Calculated properties

r²SCAN+rVV10 predicts that orthorhombic As2Ge3S3 (space group Pmn21) has a volume of 22 Å³ per atom. DFT (PBEsol) gives tetragonal ordered AcHgIn0.5Ga2.5 (space group P-4m2) a volume of 23 Å³ per atom. optB86b-vdW predicts that PbFCl-type ClLaO has a volume of 19 Å³ per atom. In the lab, it shows a volume of 19.46 Å³/atom (diffraction). r2SCAN meta-GGA predicts that Zr2Nb2MoAl (space group Amm2) has a volume of 19 Å³ per atom. r2SCAN meta-GGA predicts that tetragonal Al2Hg2Sr (space group I4/mmm) has a volume of 23 Å³ per atom. r2SCAN meta-GGA predicts that hexagonal ScSi6Th3 (space group P6/mmm) has a volume of 22 Å³ per atom. r²SCAN+rVV10 gives orthorhombic AcBr3 (space group Cmcm) a volume of 32 Å³ per atom. Experimentally, AcBr3 (P63/m) has a volume of 33.06 Å³/atom (diffraction). r2SCAN meta-GGA predicts that hexagonal CsIn9Ir2 (space group P6/mmm) has a volume of 25 Å³ per atom. r2SCAN meta-GGA predicts that rhombohedral Ba2ClP (space group R-3m) has a volume of 36 Å³ per atom. As measured, it has a volume of 35.15 Å³/atom (diffraction). rev-vdW-DF2 predicts that rhombohedral PdPtTe3 (space group R-3m) has a volume of 24 Å³ per atom. DFT (PBE) gives hexagonal CuKP (space group P-6m2) a volume of 23 Å³ per atom. r²SCAN+rVV10 gives β-NaFeO2-type GeN2Zn a volume of 11 Å³ per atom. As measured, it has a volume of 11.40 Å³/atom (diffraction). r²SCAN+rVV10 predicts that orthorhombic KNO2W (space group Pmc21) has a volume of 13 Å³ per atom. r2SCAN meta-GGA gives tetragonal PtSiZn (space group P4/nmm) a volume of 16 Å³ per atom. r²SCAN+rVV10 predicts that CsBaScBr6 (space group P21) has a volume of 34 Å³ per atom. r2SCAN meta-GGA predicts that cubic MoTc (space group Pm-3m) has a volume of 15 Å³ per atom. r2SCAN meta-GGA predicts that MoPt2-type Pt2V has a volume of 14 Å³ per atom. Experiment gives Pt2V (Immm) a volume of 14.39 Å³/atom (diffraction). r2SCAN meta-GGA gives hexagonal KP4Pt3 (space group P6/mmm) a volume of 23 Å³ per atom. r2SCAN meta-GGA predicts that SrCu2GeAs (space group I4mm) has a volume of 18 Å³ per atom. r2SCAN meta-GGA gives tetragonal GeVZr (space group P4/nmm) a volume of 17 Å³ per atom. r²SCAN+D4 gives Cd2SeCl2 (space group I-4m2) a volume of 28 Å³ per atom. r²SCAN+rVV10 predicts that trigonal BiF2SeTl (space group P3m1) has a volume of 23 Å³ per atom. HSE06 hybrid DFT gives monoclinic BBe2CuS4 (space group Pc) a volume of 14 Å³ per atom. optB86b-vdW predicts that rhombohedral Bi2MgTe4 (space group R-3m) has a volume of 32 Å³ per atom.